Crystal  Space group  System  Method  Remark  Result  experimental value
rhombohedral Ge$_3$Bi$_2$Te$_6$  #166  +3.6% shear strain between [1-100] and [0001]  LDA  -  directional harmonic mean hole mass ⟨1/m$_h$*⟩⁻¹ 0.049 mₑ; energy difference ΔE with respect to the unstrained lattice 4.467 meV atom⁻¹; tangential stress 1.090 GPa  -
tetragonal Be$_2$Cd$_3$SSe$_4$  #119  -  HSE06  -  length of lattice vector a 3.938 Å; unit-cell edge length c 29.64 Å; density 5.081 g/cc; ⟨d$_{NN}$⟩ 2.437 Å; minimum first-shell distance around Se 2.288 Å; maximum distance from Se to its first-shell neighbors 2.616 Å  -
trigonal In$_3$AlGa$_2$P$_3$Sb$_3$  #157  -  PET-MAD-S 1.6 (machine-learned potential)  -  elastic constant C$_{44}$ 24.51 GPa; ν$_{VRH}$ 0.275; Vickers hardness (empirical model) 4.516 GPa; longitudinal sound velocity v$_l$ (polycrystalline) 4.427 km s⁻¹; shear sound speed (polycrystalline) 2.467 km s⁻¹; Debye temperature derived from elastic moduli 271.6 K  -
C18H10S4  P-1  -  evGW0@r²SCAN  -  theoretical band gap 2.27 eV  -
hexagonal YRu$_2$Zn$_3$  #191  -  PET-OMAD-S (machine-learned potential)  without LO-TO splitting  top zone-centre optical mode 286 cm-1  -
trigonal Ba$_3$SrGe$_2$O$_6$  #164  -  r2SCAN  -  formation enthalpy -2.55 eV/atom  -
trigonal TiN$_2$O$_6$F$_2$  #164  -  rev-vdW-DF2  -  effective mass of electrons 0.93 mₑ  -
rhombohedral In$_6$GaAs$_7$  #146  -  PBEsol  -  elastic constant C$_{44}$ 24.47 GPa; ν$_{VRH}$ 0.291; Vickers hardness (empirical model) 4.194 GPa; longitudinal sound velocity v$_l$ (polycrystalline) 4.115 km s⁻¹; shear sound speed (polycrystalline) 2.234 km s⁻¹; Debye temperature derived from elastic moduli 246.3 K  -
tetragonal PrNiSi  #109  -  PBEsol  -  density 6.902 g/cc; ⟨d$_{NN}$⟩ 2.539 Å; length of lattice vector a 3.979 Å; unit-cell edge length c 13.84 Å; mean Pr-site bond distance (CN = 12) 3.043 Å  -
Nb8Fe  Fmmm  -  HSE06  -  lowest optical phonon frequency at Γ (imaginary shown as negative) 123.1 cm-1  -
orthorhombic CsMg$_3$ZnPAs$_2$  #25  -  vdW-DF3-opt2  -  effective mass of electrons 0.22 mₑ  -
trigonal SrHfTeO$_6$  #149  -  WC  -  mean atomic volume 14.7 Å³ per atom  -
monoclinic W$_2$MoCo$_2$Ni$_7$  #12  -4.5% biaxial strain in the (010) plane  r2SCAN  -  density of states N(E) averaged over approximately E$_F$ ± 0.4 eV 0.954 states/eV per atom; energy difference ΔE with respect to the unstrained lattice 52.50 meV atom⁻¹; direction-averaged in-plane stress σ$_{ip}$ (positive for tension) -10.27 GPa  -
Bi3O4I  P4/mmm  -  vdW-DF3-opt2  -  Debye temperature derived from elastic moduli 246.8 K  -
tetragonal SrCaNi$_8$Sn$_4$  #97  +1.6% biaxial strain in the (110) plane  PBEsol  -  mean atomic volume 16.5 Å³ per atom  -
trigonal PtIrNi  #156  -  SevenNet-0 (machine-learned potential)  -  compression modulus 264 GPa  -
rhombohedral NbSnPtTe$_6$  #146  -  BEEF-vdW  -  formation enthalpy -0.23 eV/atom  -
monoclinic MgHg$_2$S$_3$  #9  -  SCAN+rVV10  -  mean atomic volume 24.3 Å³ per atom  -
monoclinic Pt$_4$MgGa$_5$  #8  +2% uniaxial strain along [001]  r2SCAN  -  mean atomic volume 16.6 Å³ per atom  -
orthorhombic IrMoO$_5$  #38  at 4 GPa  r2SCAN  -  maximum distance from O to its first-shell neighbors 2.057 Å; volumetric change -1.794 %  -
monoclinic MgHfSi$_2$O$_7$  #5  -  PBEsol  -  photon energy at which the absorption coefficient reaches 10 μm⁻¹ 5.854 eV; R(589 nm) 9.025 %; real refractive index (589 nm) 1.859; 589 nm extinction coefficient 0.000; real refractive index (193 nm) 2.376; 193 nm extinction coefficient 0.629  -
trigonal Mg$_6$S$_2$SeTe$_3$  #156  -  HSE06  -  theoretical direct gap E$_g$,dir 2.426 eV  -
NpCo2  Fd-3m  +1.5% biaxial strain in the (001) plane  PBEsol  -  density 15.18 g/cc; ⟨d$_{NN}$⟩ 2.497 Å; minimum first-shell distance around Np 2.740 Å; maximum distance from Np to its first-shell neighbors 2.934 Å; out-of-plane strain normal to (001) -2.731 %  -
hexagonal NaCaLuH$_6$  #174  +1.6% biaxial strain in the (11-20) plane  PBEsol+D3(BJ)  doubtful  effective mass of electrons 1.05 mₑ  -
Na2ZnSnSe4  I-42m  at 2 GPa  r2SCAN  -  theoretical band gap 1.94 eV  -
Li5HCl4  I4/mmm  +1% uniaxial strain along [110]  mTASK  -  theoretical band gap 8.76 eV  -
rhombohedral zinc tin trioxide  #155  -  PBEsol  -  formation enthalpy -1.61 eV/atom  -
cubic trisilver arsenate  #218  -  PBEsol  -  mean atomic volume 14.2 Å³ per atom  volume 14.31 Å³/atom (diffraction)
monoclinic Ag$_3$Pd$_2$Sn  #5  -  HSE06  -  density of states N(E) averaged over approximately E$_F$ ± 0.2 eV 0.283 states/eV per atom  -
monoclinic TiPtO$_4$  #12  -  rev-vdW-DF2  -  photon energy at which the absorption coefficient reaches 10 μm⁻¹ 2.183 eV; R(589 nm) 28.65 %; real refractive index (589 nm) 3.250; 589 nm extinction coefficient 0.399; real refractive index (193 nm) 1.777; 193 nm extinction coefficient 2.034  -
monoclinic strontium dioxide  #15  +2.25% shear strain between [010] and [001]  vdW-DF-cx  doubtful: the differences between the cells may be largely numerical noise or rounding  directional harmonic mean hole mass ⟨1/m$_h$*⟩⁻¹ 1.716 mₑ  -
tetragonal Fe$_2$CrCSn  #123  -  PBEsol  -  density of states N(E) averaged over approximately E$_F$ ± 0.2 eV 0.907 states/eV per atom; spin polarization near the Fermi level -9.37 %; arithmetic mean of the Voigt and Reuss shear moduli 111.1 GPa; Young's modulus (Voigt–Reuss–Hill average) 280.3 GPa; elastic constant C$_{11}$ 361.3 GPa; elastic constant C$_{12}$ 67.07 GPa  -